* KMnHfF7 [Cmcm]: r2SCAN maximum atom-resolved spin moment 4.650 μB
* SbBN2 [R3m], biaxial ε∥ = -2.4%, (0001) plane: r2SCAN density of states N(E) averaged over approximately EF ± 0.2 eV 0.199 states/eV per atom, mean Fermi velocity ⟨vF⟩ 5.399 10⁵ m/s, strain energy 21.39 meV per atom, mean in-plane normal stress in the tension-positive convention -14.29 GPa
* hcp osmium, -1% uniaxial deformation along [11-20]: PBEsol density of states N(E) averaged over approximately EF ± 0.2 eV 0.573 states/eV per atom, mean Fermi velocity ⟨vF⟩ 7.991 10⁵ m/s, strain energy 3.044 meV per atom, uniaxial stress (tension positive) -7.011 GPa
* Zn6S5Se [P3m1]: AM05 CBM effective mass 0.15 m₀
* Ga3AlP4 [R3m], biaxial ε∥ = +2.4%, (0001) plane: GFN1-xTB (tight binding) strain energy 11.38 meV per atom, mean in-plane normal stress in the tension-positive convention 3.287 GPa
* lead zirconate titanate 50/50 (Pb2ZrTiO6) [P4/mmm], external pressure of 7.5 GPa: LAK volume 13.2 Å³/atom
* aluminium thiophosphate (AlPS4) [P-42c]: PET-MAD-S 1.6+D3(BJ) (machine-learned potential) volume 24.2 Å³/atom [measured: AlPS4 (P222): volume 23.99 Å³/atom (diffraction)]
* lithium bromide (LiBr) [P63/mmc]: HSE06@PBE calculated Eg 6.00 eV [measured: LiBr (rock salt, Fm-3m): band gap 7.6 eV (mostly low-temperature values)]
* 1T-platinum(IV) selenide [P-3m1]: PBE+D3(BJ) (remark: doubtful) mean Fermi velocity ⟨vF⟩ 4.747 10⁵ m/s
* ferroelectric LiNbO3 [R3c]: PW91 calculated smallest valence-to-conduction band gap at the same k-point 3.548 eV [measured: smallest direct gap 4.0 eV (single crystal, 298 K, direct transition)]
* HfCl4 [P2/c], -1% uniaxial strain along [100]: HSE06@PBE calculated smallest valence-to-conduction band gap at the same k-point 5.502 eV
* Ba2SrTi3O9 [Cmmm], -0.8% uniaxial deformation along [100]: PBEsol calculated Eg 1.77 eV
* LiNi2Si [P63/mmc]: SevenNet-l3i5 (machine-learned potential) volume 12.2 Å³/atom
* cubic lead zirconium oxide, initial space group: Pm-3m: PBE formation energy -2.44 eV atom⁻¹
* Na2Au4CdS4 [Ibam]: PBE formation energy -0.50 eV atom⁻¹
* W3MoO12 [I4mm]: PET-OMAD-S (machine-learned potential) volume 13.9 Å³/atom